First-principles data

Task: estimate the DFT (PBEsol) result for Gd2S3-type Y2O3 [Pnma] (-0.8% biaxial strain in the (001) plane).
Answer: strain energy per atom 1.667 meV/atom and mean in-plane stress σ$_{∥}$ (positive = tensile) -2.526 GPa

Q: What does DFT (PBEsol) give for ordered In$_{0.5}$Ga$_{0.25}$Al$_{0.25}$As [I$\bar{4}$2m] (remark: doubtful: the gap is so narrow that the bands may be inverted)?
A: The electron band mass is 0.02 mₑ.

Task: estimate the GLLB-SC result for Al$_{2}$TeS$_{4}$ [C2/m] (+3% shear, axes [010] and [100]).
Answer: harmonic average of the effective mass of holes over crystal directions 1.129 mₑ

Q: What does DFT (PBEsol) give for Lu$_{2}$Fe$_{2}$O$_{3}$Se$_{2}$ [I4/mmm]?
A: The heat of formation is -1.9 eV/atom.

Q: What does DFT (PBEsol) give for Li$_{2}$HAsS$_{4}$ [P1]?
A: The V/N is 19 Å^3/atom.

Task: estimate the r2SCAN+D3(BJ) result for lanthanum oxide bromide [P4/nmm] (with the lattice vectors of YOBr).
Answer: harmonic average of the effective mass of holes over crystal directions 0.783 mₑ

Task: estimate the DFT (PBEsol) result for Ti$_{2}$Rh$_{2}$Co$_{2}$ZnAl [Fmm2].
Answer: N(E) within ~0.4 eV of E$_{F}$ 0.616 states/eV per atom and E − E(P$\bar{4}$m2 order, 100% unlike pairs) 51.43 meV/atom

Task: estimate the DFT (PBEsol) result for CrAuPd$_{6}$ [P4/mmm] (remark: not the ground state).
Answer: N(E) within ~0.2 eV of E$_{F}$ 1.413 states/eV per atom, electron spin polarization in an energy window around E$_{F}$ 39.18 %, isotropic shear modulus μ (Hill approximation) 58.77 GPa, Young's modulus E in the Hill approximation 160.1 GPa, elastic constant C$_{11}$ 290.2 GPa and elastic constant C$_{12}$ 123.7 GPa

Q: What does SevenNet-0 (machine-learned potential) give for V$_{6}$Zn$_{2}$N [P4/mmm]?
A: The lowest Γ-point phonon frequency excluding acoustic modes (imaginary reported as negative) is -96.71 cm-1.

Q: What does r2SCAN meta-GGA give for β-HgS [F-43m] (+3.6% uniaxial strain along [110], other dimensions held)?
A: The strain energy per atom is 8.508 meV/atom and the uniaxial normal stress (compression negative) is 2.931 GPa.

Q: What does HSE06+D3(BJ) give for C10H8Br2Cl2N2Pt [P-1] (at 1 GPa)?
A: The theoretical bandgap is 3.2 eV.

Q: What does r2SCAN meta-GGA give for AlTeS [P21/c]?
A: The density is 4.427 g/cc, the average distance from each atom to its closest neighbor is 2.474 Å, the cell parameter a is 6.709 Å, the b-axis lattice constant is 4.501 Å, the unit cell dimension c is 9.273 Å and the lattice angle β of the conventional cell is 90.10 degrees.

Task: estimate the r2SCAN+D3(BJ) result for TaPt$_{3}$Se$_{8}$ [C2/m] (at a pressure of 4 GPa).
Answer: N(E) within ~0.4 eV of E$_{F}$ 0.304 states/eV per atom

Measurements on unstrained Ni3Se4 (C2/m) find a volume of 16.79 Å³/atom (diffraction).
Q: What does r2SCAN meta-GGA give for trüstedtite (trinickel tetraselenide) ((001)-plane biaxial strain: +1.5%)?
A: The V/N is 18 Å^3/atom.

Q: What does r2SCAN meta-GGA give for C$_{6}$H$_{18}$Cr$_{2}$N$_{12}$ [R$\bar{3}$]?
A: The total magnetic moment per atom is 0.2 μB per atom.

Q: What does PBEsol+SOC give for Ge9Sn [I-4] (-1.6% biaxial strain in the (001) plane)?
A: The N(E) within ~0.2 eV of E$_{F}$ is 0.016 states/eV per atom.

Task: estimate the r2SCAN meta-GGA result for CaSn$_{2}$ [R$\bar{3}$m].
Answer: N(E) within ~0.2 eV of E$_{F}$ 0.174 states/eV per atom and average band velocity magnitude at E$_{F}$ 4.482 10⁵ m/s

Task: estimate the r2SCAN meta-GGA result for La$_{2}$Ni$_{3}$ [Cmce].
Answer: N(E) within ~0.2 eV of E$_{F}$ 0.820 states/eV per atom

Q: What does DFT-LDA give for KAuS2O8 [P-1] (remark: doubtful)?
A: The harmonic average of the effective mass of holes over crystal directions is 3.140 mₑ.

Q: What does rev-vdW-DF2 give for Cu$_{5}$Zn$_{4}$In [P4/mmm] ([110] axis strained uniaxially by +1.6%)?
A: The theoretical bandgap is 0.0 eV.

Task: estimate the DFT (PBEsol) result for Zr$_{4}$HfAlN$_{6}$ [C2/m].
Answer: V/N 13 Å^3/atom

Task: estimate the TPSS result for AlB$_{4}$N$_{5}$ [I$\bar{4}$] ([001] axis strained uniaxially by -3%).
Answer: electron band mass 0.45 mₑ

Task: estimate the PET-MAD-S 1.6 (machine-learned potential) result for Ru7Pt [Fmm2].
Answer: isotropic shear modulus μ (Hill approximation) 139.3 GPa, Young's modulus E in the Hill approximation 356.3 GPa, Poisson's ratio (Hill) 0.279, longitudinal wave speed c$_{L}$ in a polycrystal 5.765 km s⁻¹, S-wave velocity of the polycrystalline material 3.194 km s⁻¹ and Debye temperature from elastic wave velocities 442.5 K

Task: estimate the HISS result for C$_{10}$H$_{6}$Ga$_{2}$F$_{4}$N$_{4}$ [C2/m] ([001] axis strained uniaxially by -1.5%).
Answer: theoretical minimum direct band gap 5.388 eV

Task: estimate the PBEsol+DMFT result for Br4 Cl2 Ru1 Tl2 [C2/m] (under biaxial strain of -2.25% in the (010) plane).
Answer: theoretical bandgap 0.0 eV

Q: What does DFT (PBEsol) give for BaMg$_{2}$Ge$_{2}$ [I4/mmm]?
A: The N(E) within ~0.2 eV of E$_{F}$ is 0.363 states/eV per atom.

Task: estimate the MACE-MPA-0 (machine-learned potential) result for Ga$_{4}$Fe$_{4}$C [I4/mmm].
Answer: V/N 12 Å^3/atom

Measurements on unstrained SnS (orthorhombic layered, Pnma) find a band gap of 1.15 eV (80 K, optical absorption).
Task: estimate the DFT (PBEsol) result for SnS [P21/m] (-1.5% biaxial strain in the (010) plane).
Answer: theoretical bandgap 0.4 eV

Task: estimate the r2SCAN+rVV10 result for RhCo$_{3}$ [P$\bar{6}$m2] (uniaxially strained by +1% along [0001], zero transverse strain).
Answer: total magnetic moment per atom 1.5 μB per atom

Q: What does DFT-LDA give for ordered Hg$_{0.5}$Zn$_{0.5}$S [P6$_{3}$mc]?
A: The heat of formation is -0.6 eV/atom.

Q: What does PET-OMat-S (machine-learned potential) give for ordered Ba$_{0.25}$Ca$_{0.75}$S [Cmmm]?
A: The lowest Γ-point phonon frequency excluding acoustic modes (imaginary reported as negative) is 87.59 cm-1.

Q: What does r2SCAN meta-GGA give for Pb$_{4}$ZnS$_{4}$Se [R3m]?
A: The V/N is 25 Å^3/atom.